When Ba4SrSe4S in Immm, orthorhombic (with the lattice vectors of SrPb4Se4S) is calculated with DFT (LDA), the theoretical lowest direct bandgap is 1.752 eV.
We ran r2SCAN0 on ScSb3Se4TeS in Pm, monoclinic (P = 1.5 GPa) and found that its theoretical lowest direct bandgap is 1.548 eV.
We ran PBE0 on C7H13ClN2O5 in P2_1/c, monoclinic ([001], [010] shear strain component = +2.4%) and found that its theoretical lowest direct bandgap is 6.907 eV.
When Ba3Pb2Nb4O15 in P3m1 is calculated with DD-PBE0, the theoretical lowest direct bandgap is 4.332 eV.
When HgMgGe2P4 in I-4, tetragonal (under uniaxial strain of -2.4% in the [001] direction) is calculated with DFT-HSE06, the theoretical lowest direct bandgap is 1.827 eV, the optical transition energy (median) is 4.835 eV, the strain energy E_s is 2.409 meV/atom and the uniaxial stress (+ tensile, − compressive) is -1.400 GPa.
When B7N4P3 in I-4m2 (+1% uniaxial strain along [100]) is calculated with DFT-PBEsol, the theoretical lowest direct bandgap is 0.426 eV.
Experiment gives HgBr2 (Cmc21) a band gap of 3.6 eV (diffuse reflectance). When HgBr2 in Cmc2_1, orthorhombic is calculated with r2SCAN+rVV10, the theoretical lowest direct bandgap is 2.651 eV.
We ran B3LYP on LuSiO in R-3m (+3.38% shear strain between [11-20] and [1-100]) and found that its theoretical lowest direct bandgap is 2.129 eV, its strain energy E_s is 4.178 meV/atom and its stress in shear is 2.357 GPa.
We ran DFT (LDA) on Li2TaNbO6 in R3 and found that its theoretical lowest direct bandgap is 3.588 eV.
We ran CAM-B3LYP on C2H6Cd in P2_1/c, monoclinic and found that its theoretical lowest direct bandgap is 7.943 eV.
When SnAt2 in P6_3mc, hexagonal is calculated with DFT (LDA), the theoretical lowest direct bandgap is 0.936 eV.
We ran LDA+U on Bi2UO6 in P-3m1, trigonal and found that its theoretical lowest direct bandgap is 2.252 eV.
As measured, MgTe (P63mc) has a band gap of 3.49 eV (β, wurtzite, direct). We ran PBEsol+D3(BJ)+SOC on wurtzite MgTe and found that its theoretical lowest direct bandgap is 2.129 eV.
We ran GFN1-xTB (tight binding) on ordered Ge0.75Si0.25C in P-6m2, hexagonal (under uniaxial strain of +2% in the [11-20] direction) (remark: doubtful: it relaxed to a cell whose proportions differ from the given one's by over 8%) and found that its theoretical lowest direct bandgap is 1.886 eV.
Experimentally, SnSe2 (phase not stated) has a smallest direct gap of 1.97 eV (single crystal, 77 K, allowed direct transitions, n-type, optical absorption). When SnSe2 in R-3m, rhombohedral is calculated with HSE06+D3(BJ), the theoretical lowest direct bandgap is 1.265 eV.
When Sn2SeSO10 in C2, monoclinic (P = 6 GPa) is calculated with DFT-HSE06, the theoretical lowest direct bandgap is 4.603 eV.
We ran DFT-HSE06 on MgBe3Ge4P8 in C2 (-0.75% biaxial strain in the (001) plane) and found that its theoretical lowest direct bandgap is 1.759 eV, its hole conductivity effective mass (directional harmonic mean) is 0.319 m_e, its strain energy E_s is 1.332 meV/atom and its mean in-plane stress (negative in compression) is -1.478 GPa.
When TaSr2NO3 in Immm, orthorhombic (P = 8 GPa) is calculated with DFT-HSE06, the theoretical lowest direct bandgap is 1.701 eV and the hole conductivity effective mass (directional harmonic mean) is 0.363 m_e.
When SnGa2MgN4 in Pmm2, orthorhombic is calculated with DFT-PBEsol, the theoretical lowest direct bandgap is 0.471 eV.
Experimentally, CuSrSeF (P4/nmm) has a band gap of 2.8 eV (film, UV-vis-NIR optical transmission). When CuSrSeF in P4/nmm, tetragonal is calculated with LC-ωPBE, the theoretical lowest direct bandgap is 7.426 eV.
Experimentally, Kr (solid, Fm-3m) at ambient pressure has a band gap of 11.6 eV (single crystal). When Kr in Fm-3m (at 3 GPa) is calculated with HSE06+D3, the theoretical lowest direct bandgap is 8.940 eV and the hole conductivity effective mass (directional harmonic mean) is 1.261 m_e.
When ordered TiBr2.5Cl0.5 in Amm2, orthorhombic is calculated with DFT-r2SCAN, the theoretical lowest direct bandgap is 0.535 eV.
When MgCdZn2O4 in Pm (+2% biaxial strain in the (010) plane, other dimensions held) is calculated with DFT-PBEsol, the theoretical lowest direct bandgap is 0.673 eV.
We ran DFT-HSE06 on Bi4SnS7 in Cm, monoclinic and found that its theoretical lowest direct bandgap is 1.094 eV.